At the vdW-DF2 level, a neutral vacant Zr site in N1 Ti1 Zr1 (C2/m) (36 atoms per supercell, pure elements as reference) (remark: doubtful: it includes the strain energy of another functional's geometry) shows a defect formation energy of 2.76 eV. According to PBEsol, Au1 Ni1 Ti2 (P4mm) (remark: without LO-TO splitting) has a highest phonon wavenumber at q = 0 (without LO–TO splitting) of 301 cm⁻¹. At the r2SCAN level, the Cd1 O2 Zn1 (0 1 0) surface (Cmc2$_1$) (19.0 Å thick film) shows a surface energy of 1.25 J m⁻². According to rev-vdW-DF2, Al1 Ga4 In1 S3 Te3 (Cm) has a formation enthalpy of -0.52 eV/atom. At the r2SCAN level, the Ni1 Pt2 Ta1 (1 0 0) surface (Pmmn) (8.8 Å thick film) shows a calculated band-gap energy of 0.00 eV. At the LDA level, the perovskite SrIrO$_3$ (0 0 1) surface (8.3 Å thick film) shows a density of states within about 0.2 eV of the Fermi energy of 0.724 states/eV per atom. At the r2SCAN level, As8 Ca3 Ni2 Pd2 Sr1 (Cm) shows a crystal density of 5.852 g/cm^3, a mean distance to the closest neighbouring atom of 2.598 Å, a unit-cell edge length a of 8.670 Å, a unit cell dimension b of 9.031 Å, a c-axis length of 8.524 Å and a conventional-cell β of 104.7 °. At the HSE06 level, O substituting for N in Sc3SnCN (P-3m1) (1 in 6) shows a density of states within about 0.4 eV of the Fermi energy of 0.286 states/eV per atom. At the HSE06 level, Na4 O4 Pt1 (I4/m) shows a formation enthalpy of -1.08 eV/atom. At the LAK level, Al3 Ga2 N5 (R3m) shows a calculated largest spacing between adjacent energy levels near the Fermi level of 3.820 eV and a calculated E$_{gap}$ (HOMO-LUMO) of 3.820 eV. Experiment gives Al3 Ga2 N5 (alloy, P63mc) a band gap of 5.0 eV (film, 10 K, band-edge photoluminescence peak). At the AM05 level, As3 Ga3 In1 P1 (R3m) (remark: doubtful: the gap is so narrow that the bands may be crossed or inverted) shows a calculated minimum direct energy gap of 0.113 eV. According to LDA, substitutional Sn on the Al site in Al1 Rh4 (I4/m) (dopant: Sn, 25%) has a density of states within about 0.4 eV of the Fermi energy of 1.011 states/eV per atom.